First-principles data

| formula | space group | system | experiment | theory | result |
|---|---|---|---|---|---|
| ZrPtSi | Pnma, no. 62 | +3% isotropic strain within the (001) plane | unstrained ZrPtSi (Pnma): volume = 16.17 Å³/atom (295 K, diffraction) | MACE-MPA-0 (machine-learned potential) | volume 17 Å³/atom |
| Sr2TaTiO6 | Fm-3m, no. 225 | - | - | MACE-MPA-0 (machine-learned potential) | formation energy -3.2 eV/atom |
| HfWN2 | P-3m1, no. 164 | - | - | PBEsol | lowest optical phonon at the zone centre (negative if imaginary) 135.7 cm⁻¹ |
| Pd8Ta3Si | P-6m2, no. 187 | - | - | SevenNet-0 (machine-learned potential) | formation energy -0.4 eV/atom |
| PbSi4C5 | R3m, no. 160 | - | - | PBE | mean electron effective mass 0.37 m_e |
| TiTaRu2 | P4/mmm | - | - | PBEsol | volume 15 Å³/atom |
| FePtB2 | Pmc21, no. 26 | - | - | PBEsol | calculated band gap 0.0 eV |
| Pt3TeSe5 | P31m, no. 157 | ε_[11-20] = -1.5%, uniaxial | - | LDA | calculated band gap 0.0 eV |
| BiCr3F12 | Im-3m | - | - | PBE+U | largest spin moment on one atom 2.910 μB |
| hexagonal close-packed elemental lead | - | - | bulk modulus = 46.63 GPa (hcp, high-pressure phase, extrapolated to zero pressure, diamond anvil XRD) | PET-MAD-S 1.6 (machine-learned potential) | bulk modulus 42 GPa |
| HfZr3O8 | Amm2 | -0.5% biaxial strain in the (010) plane | - | r2SCAN | lattice constant a 3.575 Å; lattice constant b 7.212 Å; lattice constant c 10.37 Å; density 7.204 g/cm³; mean distance to the nearest neighbour 2.069 Å; shortest distance from O to its first shell of neighbours 2.054 Å |
| SrNbSbS6 | P312, no. 149 | ε_[0001] = -1.5%, uniaxial | - | PBEsol | volume 25 Å³/atom |